DFT results

| formula | symmetry | system | method | remark | result | experiment |
|---|---|---|---|---|---|---|
| TiCoNiSi6 | P3m1, no. 156 | under uniaxial strain of +1% in the [11-20] direction | DFT (PBE) | - | lattice parameter a 3.686 Å; unit cell dimension c 10.84 Å; crystallographic density D_x 4.315 g cm⁻³; mean nearest-neighbour distance 2.335 Å; minimum first-shell coordination distance d_min of Ti 2.611 Å; maximum first-shell Ti–neighbour separation r_max 2.844 Å | - |
| W2MoO9 | Cmmm | +2.4% uniaxial strain along [010] | DFT (PBEsol) | doubtful: the gap is so narrow that the bands may be inverted | electron band mass 0.22 m_0 | - |
| TiTaSi2 | P-6m2 | -3.6% biaxial strain in the (010) plane, other dimensions held | DFT-LDA | - | density of states N(E) averaged over approximately E_F ± 0.2 eV 0.461 states/eV per atom; average v_F 5.940 10⁵ m/s | - |
| 4H-CdI2 | - | - | SevenNet-l3i5+D3(BJ) (machine-learned potential) | - | volume per atom 36 Å³ per atom | CdI2 (P3m1): volume = 35.47 Å³/atom (diffraction) |
| NaBO2 | P21/c | - | r2SCAN meta-GGA | doubtful | hole effective mass (harmonic mean over directions) 2.992 m_0 | - |
| In4SnSiO10 | Amm2, no. 38 | - | r2SCAN meta-GGA | - | calculated VBM–CBM gap 1.9 eV | - |
| ZnSnO3 | R32 | - | DFT (PBEsol) | - | elastic stiffness constant C33 247.9 GPa; elastic stiffness constant C44 52.51 GPa; Poisson's ratio (Hill) 0.352; speed of sound (longitudinal, polycrystalline) 6.022 km/s; aggregate shear-wave velocity V_S 2.880 km/s; Debye temperature from elastic constants 428.5 K | - |
| NaHF2 | R-3m, no. 166 | - | DFT (PBEsol) | - | volume per atom 12 Å³ per atom | volume = 11.98 Å³/atom (diffraction) |
| LuFeC4 | I4/mmm, no. 139 | - | DFT (PBE) | - | ΔH_f 0.6 eV/atom | - |
| Li2VSe2 | P-4m2, no. 115 | - | DFT (PBE) | - | lattice parameter a 4.227 Å; unit cell dimension c 6.006 Å; crystallographic density D_x 3.447 g cm⁻³; mean nearest-neighbour distance 2.560 Å | - |
| InAlO3 | Imma, no. 74 | (010) plane strained biaxially by +1% | CHGNet 0.3.0+D3(BJ) (machine-learned potential) | - | volume per atom 10 Å³ per atom | - |
| SnGeSi | Imm2, no. 44 | - | r2SCAN meta-GGA | - | calculated VBM–CBM gap 0.0 eV | - |
| ZnF2 | Fm-3m, no. 225 | - | BLYP | - | calculated minimum direct band gap 4.212 eV | ZnF2 (P42/mnm): band gap = 7.0 eV |
| InAl5P2As4 | Pmm2, no. 25 | - | GFN1-xTB (tight binding) | - | volume per atom 22 Å³ per atom | - |
| CoNi3Si8 | Cmmm, no. 65 | under uniaxial strain of +1.5% in the [010] direction | DFT (PBEsol) | - | lattice parameter a 7.540 Å; b-axis lattice constant 10.83 Å; unit cell dimension c 3.775 Å; crystallographic density D_x 4.953 g cm⁻³; mean nearest-neighbour distance 2.304 Å; minimum first-shell coordination distance d_min of Co 2.291 Å | - |
| Fe3Co2Ni | Cmmm, no. 65 | under uniaxial strain of -1.5% in the [010] direction | MACE-MPA-0 (machine-learned potential) | doubtful: it relaxed to a cell whose proportions differ from the given one's by over 8% | strain energy per atom 1.596 meV/atom; uniaxial stress (tension positive) -2.812 GPa | - |
| zinc-blende FeO | F-43m | - | DFT (PBEsol) | not the ground state | density of states N(E) averaged over approximately E_F ± 0.2 eV 0.928 states/eV per atom; average v_F 1.642 10⁵ m/s; spin polarisation near the Fermi level -91.80 %; largest atomic spin magnetic moment 3.579 μB | FeO (Fm-3m): ordered moment = 4.03 μB (for Fe, for the composition Fe₀.₉₉O, at 8 K, by neutron diffraction, on a powder) |
| SrCaO2 | Pnma, no. 62 | - | DFT (PBE) | doubtful: it includes the strain energy of another functional's geometry | ΔH_f -2.7 eV/atom | - |
| ZrNb2MoN4 | P2/m, no. 10 | - | MACE-MPA-0 (machine-learned potential) | without LO-TO splitting | highest phonon wavenumber at q = 0 (without LO–TO splitting) 505 1/cm | - |
| K2NiAs2 | Cmcm, no. 63 | +2.4% biaxial strain parallel to (100), zero out-of-plane strain | DFT-LDA | - | mean nearest-neighbour distance 2.689 Å; minimum first-shell coordination distance d_min of K 3.190 Å; maximum first-shell K–neighbour separation r_max 4.051 Å | - |
| AsI3 | R-3 | +1% uniaxial strain along [1-100] | LAK | - | hole effective mass (harmonic mean over directions) 1.744 m_0 | - |
| CsLiSO4 | P63 | - | DFT (PBE) | - | calculated minimum direct band gap 5.442 eV | - |
| WSn2NbS8 | P3m1, no. 156 | - | PBE+D3(BJ) | doubtful | density of states N(E) averaged over approximately E_F ± 0.4 eV 0.251 states/eV per atom | - |
| Sr2ZrTiO6 | P4mm, no. 99 | - | DFT (PBEsol) | doubtful | mean distance d_avg of the 8 nearest atoms from the Sr site 2.753 Å | - |
| cubic BaPbO3 | Pm-3m, no. 221 | - | DFT (PBEsol) | - | lattice parameter a 4.285 Å; crystallographic density D_x 8.287 g cm⁻³; mean nearest-neighbour distance 2.320 Å | a = 4.273 Å (cubic perovskite), density = 8.3 g/cm³ (perovskite) |
| Ti2MnFe | P4/mmm, no. 123 | - | SevenNet-l3i5 (machine-learned potential) | without LO-TO splitting | highest phonon wavenumber at q = 0 (without LO–TO splitting) 324 1/cm | - |
| 8H-SiC | P63mc | -4.5% uniaxial strain along [0001], other dimensions held | GFN1-xTB (tight binding) | - | electron band mass 0.54 m_0 | unstrained SiC (alpha, wurtzite, P63mc): electron mass = 0.6 m_e (300 K) |
| MgZn3O4 | P3m1, no. 156 | - | DFT (PBE) | - | lowest zone-center optical phonon frequency (negative if imaginary) 72.50 1/cm | - |
| In3AuSn | Cm, no. 8 | under uniaxial strain of -2% in the [010] direction | MACE-MPA-0 (machine-learned potential) | doubtful: it relaxed to a cell whose proportions differ from the given one's by over 8% | volume per atom 26 Å³ per atom | - |
| wurtzite BN | - | (0001) plane strained biaxially by +2.4% | HSE06 hybrid DFT | - | calculated VBM–CBM gap 6.8 eV | unstrained BN (h-BN, P63/mmc): band gap = 5.9 eV (approximate) |
| Sr2CoVO6 | P4/mmm, no. 123 | - | DFT (PBEsol) | - | ΔH_f -2.4 eV/atom | - |
| PtPd5Si3 | Amm2 | - | PET-OMat-S (machine-learned potential) | without LO-TO splitting | highest phonon wavenumber at q = 0 (without LO–TO splitting) 367 1/cm | - |